We ran DFT (PBE) on Fe3Ni2 [P4/mmm] (+1.5% biaxial strain in the (100) plane) and found that its magnetization M is 1.8 μB per atom. Experiment gives unstrained Fe0.6Ni0.4 (alloy, Fm-3m) a saturation moment per atom of 1.78 μB (magnetisation).

We ran PBE0@PBE on Mo₂W₂SSe₇ [#156] (-2.4% isotropic strain within the (0001) plane) and found that its calculated energy band gap is 1.8 eV.

When SnGeN2 [Ima2] (-1.5% biaxial strain in the (010) plane) is calculated with DFT (PBE), the V/N is 14 Å^3/atom.

When Hg₃PbS₄ [#160] is calculated with MACE-MPA-0 (machine-learned potential) (remark: without LO-TO splitting), the ω_max(Γ) is 247 cm⁻¹.

When CdBaF₄ [#166] is calculated with DFT (PBEsol), the bulk modulus K is 79 GPa.

We ran r2SCANh on hafnium germanate [#115] and found that its calculated energy band gap is 2.4 eV.

When In3GaO6 [R3] (-2.4% biaxial strain in the (0001) plane, other dimensions held) is calculated with SCAN, the average electron effective mass is 0.22 mₑ.

When rhombohedral aluminum carbide (+3.6% isotropic strain within the (112̄0) plane) is calculated with SevenNet-l3i5 (machine-learned potential), the strain energy per atom is 30.63 meV atom⁻¹ and the mean biaxial stress (tension positive) is 11.34 GPa.

We ran vdW-DF-C09 on AlFeBi₂O₆ [#25] (remark: not the ground state) and found that its highest spin magnetic moment among all atomic sites is 3.905 Bohr magnetons.

When ScYN₂ [#123] is calculated with PET-MAD-S 1.6 (machine-learned potential), the lowest ω_opt(Γ) (< 0 if imaginary) is 28.20 cm⁻¹.

We ran DFT (PBEsol) on SnHfPb₂O₆ [#83] (-0.75% isotropic strain within the (001) plane) and found that its strain energy per atom is 1.509 meV atom⁻¹ and its mean biaxial stress (tension positive) is -2.230 GPa.

When AlInSc₆N₈ [#111] is calculated with DFT (LDA), the mh* (harmonic average over directions) is 2.875 mₑ.

When PbZrO3 [Amm2] (+1% uniaxial strain along [010]) is calculated with DFT (r2SCAN), the lattice parameter along the a axis is 4.126 Å, the cell length b is 5.955 Å, the lattice parameter c is 6.001 Å, the volumetric mass density is 7.803 g/cm³, the average nearest-neighbor distance is 2.102 Å and the smallest first-neighbour distance of lead is 2.349 Å. When PbZrO3 (Amm2) is measured, a = 4.134, b = 5.89, c = 5.897 Å (diffraction, on the paper's own axes). When unstrained PbZrO3 (Pbam) is measured, the density is 8.3 g/cm³.

When BAlNP [#160] (+2% isotropic strain within the (0001) plane) is calculated with GW (G₀W₀@PBE), the calculated energy band gap is 1.9 eV.

When Cu₇KO₄ [#12] is calculated with SevenNet-l3i5 (machine-learned potential) (remark: without LO-TO splitting), the ω_max(Γ) is 614 cm⁻¹.

We ran MACE-MPA-0 (machine-learned potential) on coloradoite (mercury telluride) and found that its formation energy is -0.2 eV per atom. In the lab, it shows a formation enthalpy of -33.9 kJ/mol (298 K).

We ran DFT (PBEsol) on NbPb₂LuO₆ [#123] and found that its V/N is 14 Å^3/atom.

When HfZrGeN [#160] (uniaxial [0001] strain of +1.5%) is calculated with DFT (PBEsol), the V/N is 15 Å^3/atom.

We ran GFN1-xTB (tight binding) on InGaN2 [Cm] (-1.5% uniaxial strain along [010]) and found that its strain energy per atom is 1.098 meV atom⁻¹ and its axial stress under uniaxial loading (tensile positive) is -1.597 GPa.

When InFe₄Hf₂As [#166] is calculated with WC, the calculated energy band gap is 0.0 eV.

We ran DFT (LDA) on SiGe [#8] and found that its calculated lowest direct bandgap is 0.972 eV.

We ran EAM (force field) on CoAg [P3m1] (-1.5% biaxial strain in the (0001) plane, other dimensions held) and found that its strain energy per atom is 6.985 meV atom⁻¹ and its mean biaxial stress (tension positive) is -5.411 GPa.

We ran hybrid DFT (HSE06) on Al₄PAs₂Sb [#121] and found that its calculated energy band gap is 1.8 eV.

When HfZrO4 [Pc] (-1.5% biaxial strain in the (001) plane) is calculated with DFT (PBEsol), the V/N is 11 Å^3/atom.